Formula & Space group & Method & Remark & Result & measured \\
\hline
CsMnF4·2H2O & #15 & HSE06 & - & calculated direct gap E_g^dir 4.11 eV & - \\
Mg2Na2P3O9N & #198 & HSE06 & - & calculated direct gap E_g^dir 7.08 eV; calculated SOC-corrected band gap 7.08 eV & - \\
HgPtTeO6 & P-31c & HSE06 & - & calculated direct gap E_g^dir 2.35 eV; calculated SOC-corrected band gap 2.17 eV; calculated minimum direct band gap with spin-orbit coupling 2.25 eV & - \\
C17H9ClN2O2 & #2 & HSE06 & - & calculated direct gap E_g^dir 3.31 eV; calculated SOC-corrected band gap 3.31 eV & - \\
disodium metasilicate & #36 & HSE06 & - & calculated direct gap E_g^dir 6.06 eV; calculated SOC-corrected band gap 5.75 eV & - \\
SnRbCsTeS2 & #12 & HSE06 & - & calculated direct gap E_g^dir 2.74 eV; calculated SOC-corrected band gap 2.49 eV; calculated minimum direct band gap with spin-orbit coupling 2.60 eV & - \\
Na2Si2O5 & P21/c & HSE06 & - & calculated direct gap E_g^dir 6.43 eV; calculated SOC-corrected band gap 6.33 eV & - \\
HoLiO2 & #14 & HSE06 & 4f levels left out & calculated direct gap E_g^dir 5.70 eV & - \\
cuprous aluminum tetrabromide & #112 & HSE06 & - & calculated direct gap E_g^dir 4.12 eV; calculated SOC-corrected band gap 3.98 eV & optical gap = 4.39 eV (powder, diffuse reflectance onset) \\
MoNb3Se8 & #6 & HSE06 & - & calculated direct gap E_g^dir 0.57 eV & - \\
Cs3IBr2 & P-3m1 & HSE06 & - & calculated direct gap E_g^dir 4.97 eV; calculated SOC-corrected band gap 4.65 eV; calculated minimum direct band gap with spin-orbit coupling 4.65 eV & - \\
C4H12N2O6V2 & #14 & HSE06 & - & calculated direct gap E_g^dir 4.96 eV; calculated SOC-corrected band gap 4.92 eV & - \\
CeBaO2I & #63 & HSE06 & - & calculated direct gap E_g^dir 2.56 eV & - \\
fergusonite-type europium orthoniobate & - & HSE06 & - & calculated direct gap E_g^dir 3.32 eV & band gap = 4.73 eV (monoclinic fergusonite, powder, UV-vis diffuse reflectance) \\
AuK3Ge4 & #59 & HSE06 & - & calculated direct gap E_g^dir 1.32 eV; calculated SOC-corrected band gap 1.13 eV; calculated minimum direct band gap with spin-orbit coupling 1.26 eV & - \\
CrCl3 & C2/m & GW (G₀W₀@r2SCAN) & - & calculated direct gap E_g^dir 4.14 eV; calculated SOC-corrected band gap 4.11 eV; abs(E_VBM↑ − E_VBM↓) 1.21 eV; magnitude of the conduction-band-edge exchange splitting 0.44 eV; spectral weight of the quasiparticle peak at the VBM 0.72; quasiparticle renormalization factor Z at the CBM 0.71 & optical gap = 3.1 eV (monoclinic layered, optical transmission) \\
CuAgF3 & #194 & r2SCAN & - & calculated direct gap E_g^dir 0.82 eV & - \\
K2Ce2CoO6 & C2/m & HSE06 & - & calculated direct gap E_g^dir 3.51 eV & - \\
PdCuBr4 & #12 & HSE06 & - & calculated direct gap E_g^dir 1.97 eV & - \\
Hg2AsBr & #51 & HSE06 & - & calculated direct gap E_g^dir 1.09 eV; calculated SOC-corrected band gap 1.16 eV; calculated minimum direct band gap with spin-orbit coupling 1.16 eV & - \\
ZnInGaSe2S2 & C2 & HSE06 & - & calculated direct gap E_g^dir 2.51 eV; calculated SOC-corrected band gap 2.45 eV & - \\
EuCrP2O8 & #15 & HSE06 & - & calculated direct gap E_g^dir 1.04 eV & - \\
GeH2At2 & #12 & HSE06 & - & calculated direct gap E_g^dir 2.55 eV; calculated SOC-corrected band gap 1.51 eV; calculated minimum direct band gap with spin-orbit coupling 1.81 eV & - \\
Ba2Se3S & P1 & HSE06 & - & calculated direct gap E_g^dir 1.96 eV; calculated SOC-corrected band gap 1.67 eV & - \\
Nb3SbP6O24 & #7 & r2SCAN & - & calculated direct gap E_g^dir 2.16 eV; calculated SOC-corrected band gap 2.08 eV & - \\
PtP4F12 & #217 & HSE06 & - & calculated direct gap E_g^dir 6.40 eV; calculated SOC-corrected band gap 6.34 eV; calculated minimum direct band gap with spin-orbit coupling 6.34 eV & - \\
RhNaK2F6 & #225 & HSE06 & - & calculated direct gap E_g^dir 4.54 eV; calculated SOC-corrected band gap 4.45 eV & - \\
Mo3KCsO10 & #2 & r2SCAN & - & calculated direct gap E_g^dir 3.75 eV & - \\
RbZnSbCl6 & P312 & HSE06 & - & calculated direct gap E_g^dir 4.31 eV; calculated SOC-corrected band gap 4.02 eV; calculated minimum direct band gap with spin-orbit coupling 4.02 eV & - \\
Bi2V3P6O24 & #1 & r2SCAN+U & - & calculated direct gap E_g^dir 0.85 eV; calculated SOC-corrected band gap 0.84 eV & - \\
NpCuTl2Cl8 & #10 & HSE06 & - & calculated direct gap E_g^dir 1.79 eV & - \\
IrAlBaO6 & #149 & HSE06 & - & calculated direct gap E_g^dir 1.28 eV & - \\